Calculated properties

Mo2W3 (Fmmm, no. 69), (010) surface, 4.5 Å film; PET-MAD-S 1.6 (machine-learned potential); surface energy: 3.20 J/m²
WC-type tungsten mononitride; r2SCAN; density of states within about 0.2 eV of the Fermi level: 0.481 states/eV per atom; mean Fermi velocity: 7.434 10⁵ m/s
BiLuSbSc, (11-20) surface slab, about 9 Å thick, with P for the outermost Bi; PBE; electron affinity: 3.94 eV
MoS2Se2Ta (P-6m2, no. 187), neutral selenium-site vacancy, 24-atom cell, from the pure elements; rev-vdW-DF2; formation energy: 3.00 eV
α-NaFeO2-type potassium bismuth disulfide, neutral argon at an interstitial site, 28-atom cell, from the pure elements; r2SCAN+rVV10 (remark: doubtful: it includes the strain energy of another functional's geometry); formation energy: 2.09 eV
Y2O3 (yttrium(III) oxide) (R-3c, no. 167), (0001) surface, 10.0 Å film; PBE; electron affinity: 1.26 eV; vs lab value: Y2O3 (Ia-3): electron affinity = 1.84 eV
germanium-I; PBE; volume: 23.9 Å³ per atom; vs lab value: volume = 22.64 Å³/atom (298 K, diffraction)
Sb3ScSe2Te4 (Pm, no. 6), ultrathin sheet, 1 layer; rev-vdW-DF2; electron effective mass: 0.16 electron masses
beta-trisilicon tetranitride (P63/m, no. 176), neutral nitrogen-site vacancy (site 2 of 2), 28-atom cell, Si-rich; PBE+D3 (remark: doubtful: it includes the strain energy of another functional's geometry); formation energy: 3.43 eV
LaMn2Si2 (I4/mmm, no. 139), antimony replacing silicon, under -1.5% of biaxial strain in the (001) plane, 25% Sb; PBEsol; density of states within about 0.4 eV of the Fermi level: 0.637 states/eV per atom; spin polarisation near the Fermi level: -6.82 %; net spin moment of the cell: 6.984 μB; largest spin moment on one atom: 1.853 μB
ZrSnS4 (P3m1), Sb substituting for S (site 4 of 4), 1 in 16; LDA (remark: doubtful: the moment doesn't fit the electron count, so bands are partly filled on this k-mesh); net spin moment of the cell: 0.513 μB; largest spin moment on one atom: 0.095 μB
InN3Sc2 (I4/mmm, no. 139); LDA; calculated widest gap near the Fermi level: 0.461 eV; calculated gap between filled and empty levels: 0.461 eV
NiPtSi2 (Pmn21, no. 31), (100) surface, 3.5 Å film; PBE; surface energy: 1.52 J/m²
CsKPdBr4 (Pmmm); LDA; calculated band gap: 1.18 eV
H4K2Pt (I4/mmm, no. 139), (100) surface, 8.5 Å film; PBE; ionization energy: 4.71 eV
antifluorite dimagnesium stannide (Fm-3m, no. 225), (111) surface, 11.7 Å film; PBE (remark: doubtful: it includes the strain energy of another functional's geometry); surface energy: 0.44 J/m²
HfSi2Ti (P21/m, no. 11), (110) surface, 9.0 Å film; PET-MAD-S 1.6 (machine-learned potential); surface energy: 2.27 J/m²
TaC (P63mc), neutral Ta vacancy (site 2 of 2), 32-atom cell, Ta-rich; PBE; formation energy: 3.91 eV
AsInPt2 (Pmn21, no. 31), (100) surface, 7.4 Å film; revPBE; density of states within about 0.2 eV of the Fermi level: 0.379 states/eV per atom
2H-WS2 (P63/mmc), sheet, 5 layers; LDA; cleavage energy: 0.20 J/m²
NbN (niobium(III) nitride) (I41md, no. 109), (110) surface, 4.1 Å film; PBEsol; mean distance to the nearest neighbour: 2.075 Å; distance between the film's outermost nuclei: 2.841 Å; shortest distance between two atoms: 2.043 Å
Al6As5P (P31m, no. 157), (10-10) surface, 12.0 Å film; WC (remark: doubtful: it includes the strain energy of another functional's geometry); surface energy: 0.77 J/m²
CoTiF6 (Fm-3m), neutral Co vacancy, 32-atom cell; r2SCAN (remark: not the ground state); density of states within about 0.4 eV of the Fermi level: 0.257 states/eV per atom; spin polarisation near the Fermi level: -99.99 %; net spin moment of the cell: 11 μB; largest spin moment on one atom: 2.976 μB
LiAlH4 (Cmm2), neutral H vacancy (site 1 of 2), under +0.75% of biaxial strain in the (110) plane, 48-atom cell; PBE; net spin moment of the cell: 1 μB; largest spin moment on one atom: 0.118 μB